Computed values

rhombohedral Si$_7$C$_2$Ge$_5$ (space group R3m, no. 160), Bi-for-Ge substitution (site 4 of 5), substituted fraction x = 1/15; DFT-LDA; density of states within about 0.4 eV of the Fermi level: 0.147 states/eV per atom
trigonal Sc$_3$Ga$_2$B$_4$Al$_3$N$_{12}$ (space group P3, no. 143); optB86b-vdW (remark: doubtful: it includes the strain energy of another functional's geometry); formation energy: -1.03 eV/atom
3R-MoSSe (space group R3m), sheet, 3 layers; PET-OMat-S+D3(BJ) (machine-learned potential); cleavage energy: 0.56 J/m2
Ge2SSe (space group Cm), (010) surface, 5.8 Å film; RPBE (remark: doubtful: it includes the strain energy of another functional's geometry); surface energy: 0.14 J/m2
Al4N3F3 (space group C2); DFT (PBE) (remark: without LO-TO splitting); highest zone-center phonon frequency: 811 cm-1
SnGeSi14 (space group R3); DFT (PBE) (remark: doubtful: it includes the strain energy of another functional's geometry); formation energy: 0.22 eV/atom
trigonal AlGaInP$_3$ (space group P3m1, no. 156), Cd-for-Ga substitution (site 1 of 2), substituted fraction x = 1/6; DFT (PBEsol); calculated widest gap near the Fermi level: 1.048 eV; calculated gap between filled and empty levels: 0.000 eV
tetragonal NiPdGe (space group P4/nmm, no. 129); DFT (PBEsol); lattice constant a: 3.583 Å; lattice constant c: 6.209 Å; vs lab value: a = 3.595, c = 6.272 Å (PbFCl type, X-ray diffraction)
ZnSe, (1 1 0)-oriented surface, 11.9 Å thick film; r2SCAN meta-GGA; surface energy: 0.42 J/m2; vs lab value: surface energy 0.6 J/m² ((110) face, fracture energy, fracture experiments)
tetragonal Nb$_2$SiN (space group P4/mmm, no. 123); r2SCAN meta-GGA; volume: 13.9 Å³/atom
monoclinic Cu$_2$Co$_3$ (space group C2/m, no. 12), (0 0 1)-oriented surface, 3.9 Å thick film; SevenNet-l3i5 (machine-learned potential); surface energy: 1.63 J/m2
tetragonal PtLaGe (space group I4$_1$md, no. 109); DFT (PBE); lattice constant a: 4.303 Å; lattice constant c: 15.12 Å; density: 9.646 g/cm³; mean distance to the nearest neighbour: 2.757 Å; shortest distance between two atoms: 2.498 Å; vs lab value: a = 4.266, c = 14.955 Å (powder XRD)
cubic CsMnF3 (space group Pm-3m); r2SCAN meta-GGA; largest spin moment on one atom: 4.595 μB; vs lab value: ordered moment 4.77 μB (for Mn, 10 K, neutron powder diffraction)
orthorhombic Zr$_2$HfCN$_2$ (space group Immm, no. 71), (0 0 1)-oriented surface, 14.7 Å thick film; r²SCAN+rVV10 (remark: doubtful: it includes the strain energy of another functional's geometry); surface energy: 2.75 J/m2
PdNb$_2$S$_6$, two-dimensional structure; DFT (PBE); density of states within about 0.4 eV of the Fermi level: 0.169 states/eV per atom
WTiS2Te2 (space group P-6m2); PBE+D3(BJ); lattice constant a: 3.255 Å; lattice constant c: 13.39 Å
W2SeTe3 (space group C2/m); DFT (PBEsol); mean electron effective mass: 0.44 m_e
Ag$_2$LiGe, slab cut parallel to the (110) plane, thickness ~9 Å, Mg replacing the outermost Ag atoms; DFT-LDA; density of states within about 0.2 eV of the Fermi level: 0.223 states/eV per atom
rhombohedral GaBi$_2$InO$_6$ (space group R3, no. 146); WC; formation energy: -1.46 eV/atom
Al$_2$InP$_3$, slab cut parallel to the (010) plane, ~12 Å slab cut parallel to {110} of the cubic parent structure, with N occupying the outermost P sites; PBE+D3(BJ); calculated smallest direct gap: 0.538 eV
w-BN (space group P6$_3$mc, no. 186), O-for-N substitution, substituted fraction x = 1/18; GFN1-xTB (tight binding); calculated widest gap near the Fermi level: 6.140 eV; calculated gap between filled and empty levels: 0.000 eV; vs lab value: undoped BN (phase not stated): band gap 6.4 eV (300 K, indirect)
BiSi2NbO8 (space group I-4m2); DFT (PBE); mean electron effective mass: 1.41 m_e
rhombohedral ZnCdSe$_2$ (space group R3m, no. 160), (11$\bar{2}$0)-oriented surface, 8.3 Å thick film; HSE06@PBE; ionization energy: 6.33 eV
tetragonal InAlCdTe$_4$ (space group I$\bar{4}$, no. 82); PBE0; calculated band gap: 2.52 eV
cubic AlCuRu (space group F$\bar{4}$3m, no. 216), (1 1 0)-oriented surface, 7.9 Å thick film; DFT (PBEsol); work function: 4.55 eV
cubic TiZrSrBaO$_6$ (space group F$\bar{4}$3m, no. 216), neutral Sr vacancy, supercell of 40 atoms; r2SCAN meta-GGA; mean outward shift of the defect site's first shell of neighbours: 0.125 Å; largest shift of a host atom: 0.126 Å
GdCo3B2 (space group P6/mmm); PBE+U; density of states within about 0.4 eV of the Fermi level: 0.607 states/eV per atom; spin polarisation near the Fermi level: 6.64 %; largest spin moment on one atom: 6.914 μB
FeCoNi (space group I4mm), (100) surface, 6.2 Å film; DFT (PBE); density of states within about 0.2 eV of the Fermi level: 1.017 states/eV per atom; spin polarisation near the Fermi level: -69.48 %; largest spin moment on one atom: 2.889 μB
rhombohedral Si$_2$CGe (space group R3m, no. 160), (11$\bar{2}$0)-oriented surface, 7.0 Å thick film; DFT (PBEsol); mean distance to the nearest neighbour: 2.000 Å; distance between the film's outermost nuclei: 6.522 Å; shortest distance between two atoms: 1.817 Å
Sb8Se5S7 (space group Pm); PET-MAD-S 1.6+D3(BJ) (machine-learned potential); volume: 26.0 Å³/atom
TaNbAl6 (space group C2/m), (010) surface, 3.9 Å film; DFT (PBE); density of states within about 0.2 eV of the Fermi level: 0.905 states/eV per atom
2H-WTe$_2$ (space group P6$_3$/mmc, no. 194), two-dimensional structure, N = 3 layers; HSE06@PBE; ionization energy: 4.76 eV